Simulation summary

Calculations on AgZnPO4 (silver zinc phosphate) (space group I-4) with HSEsol yield a theoretical band gap of 3.7 eV.

With HSEsol+SOC, we obtain for Al3PdZr2 (space group P63/mmc) a theoretical band gap of 0.0 eV.

With r2SCAN-L, we obtain for Nb4Se7S (space group P3m1) a theoretical band gap of 0.0 eV.

With MS0, we obtain for the (1 1 0) facet of WTl2Cl4Br2 (space group C2/m) (11.4-Å-thick slab) a theoretical band gap of 0.0 eV.

Calculations on the (1 0 0) facet of MnZrGe2 (space group P4/nmm) (11.2-Å-thick slab) with r2SCAN yield a theoretical band gap of 0.0 eV.

Calculations on HfPt8 (space group I4/mmm) with PBEsol yield a theoretical band gap of 0.0 eV.

With r2SCAN+SOC, we obtain for the (1 0 0) facet of In6Mg2Sr (space group Immm) (6.7-Å-thick slab) a theoretical band gap of 0.0 eV.

With HSE06, we obtain for the (1 1 0) facet of W2NbGe2Si4 (space group I4mm) (4.6-Å-thick slab) a theoretical band gap of 0.0 eV.

With vdW-DF2, we obtain for the (1 1 0) facet of Zn2Hf3 (space group P4/mmm) (9.1-Å-thick slab) a theoretical band gap of 0.0 eV.

With HSEsol, we obtain for the (10-10) facet of In6PtSr2 (space group P-3m1) (22.8-Å-thick slab) a theoretical band gap of 0.0 eV.

With HISS, we obtain for BiOsSe (space group P21/c) a theoretical band gap of 1.6 eV.

Calculations on HgCd2Mg2Te5 (space group Imm2) with r2SCAN-L yield a theoretical band gap of 1.3 eV.

Calculations on Pt4Zr3As4 (space group I-42m) with LDA yield a theoretical band gap of 0.3 eV.

With HSE06, we obtain for RhSc3 (space group Pnma) a theoretical band gap of 0.0 eV. In the lab, RhSc3 (phase not stated) shows a band gap of 0 eV (a metal, no gap).

Calculations on a 2D sheet of MoNbSe3Te (space group Pmn21) (1L) with HISS yield a theoretical band gap of 0.0 eV.

Calculations on the (11-20) facet of Zr2S3 (space group R-3) (12.3-Å-thick slab) with r2SCAN yield a theoretical band gap of 0.0 eV.

With HSEsol, we obtain for the (1 1 0) facet of In2AsSb (space group Pmc21) (11.6-Å-thick slab) a theoretical band gap of 1.0 eV. As measured, InAs0.50Sb0.50 (alloy, zinc blende, F-43m) has a band gap of 0.11 eV (film, 5 K, magneto-infrared transmission).

Calculations on Ru5TaSi4 (space group P4/mmm) with r2SCAN yield a theoretical band gap of 0.0 eV.

Calculations on the (1 0 0) facet of RbIO3 (rubidium iodate) (space group Pmn21) (12.6-Å-thick slab) with HSE06 yield a theoretical band gap of 4.7 eV. Experimentally, bulk RbIO3 (R3m) has an optical gap of 4.0 eV (at an unstated temperature).

With HSE06@PBE, we obtain for a 2D sheet of 2H-stannic sulfide (space group P-3m1) (2-layer-thick film) a theoretical band gap of 2.4 eV. Experimentally, SnS2 (P-3m1) has a band gap of 2.27 eV (monolayer).

With PBEsol, we obtain for the (1 0 0) facet of CdSrBaAs2 (space group Cmc21) (9.0-Å-thick slab) a theoretical band gap of 0.6 eV.

With r2SCAN+SOC, we obtain for the (11-20) surface of CsLaSTe (space group R3m) (11.2 Å film) a theoretical band gap of 1.9 eV.

With HSE06, we obtain for the (0 1 0) facet of HgK2Cl4 (space group C2/m) (6.2-Å-thick slab) a theoretical band gap of 3.4 eV.

Calculations on the (100) surface of NiAgZn4 (space group C2/m) (17.2 Å film) with HSE06 yield a theoretical band gap of 0.0 eV.

Calculations on the (11-20) facet of AlGaNP (space group P3m1) (7.0-Å-thick slab) with PBEsol yield a theoretical band gap of 1.1 eV.

With PBEsol, we obtain for the (0 1 0) facet of Zn2HgTe3 (space group Imm2) (19.7-Å-thick slab) a theoretical band gap of 0.8 eV.

With HSE06, we obtain for the (1 1 0) facet of CuYSi3 (space group P2/m) (8.4-Å-thick slab) a theoretical band gap of 0.0 eV.

With HISS, we obtain for the (001) surface of MnGeO3 (space group C2/c) (7.7 Å film) (remark: not the ground state) a theoretical band gap of 3.0 eV.

With SOGGA, we obtain for Ta4Te5Se (space group Pm) a theoretical band gap of 0.0 eV.

Calculations on the (1 1 0) facet of Zn2Pt3V (space group P4/mmm) (7.8-Å-thick slab) with vdW-DF3-opt1 yield a theoretical band gap of 0.0 eV.

Calculations on the (11-20) surface of Sc4GaC2Bi (space group P-6m2) (8.4 Å film) with HSE06 yield a theoretical band gap of 0.0 eV.

Calculations on the (100) surface of SrLaGaO4 (space group I4mm) (3.8 Å film) with HSE06 yield a theoretical band gap of 4.1 eV.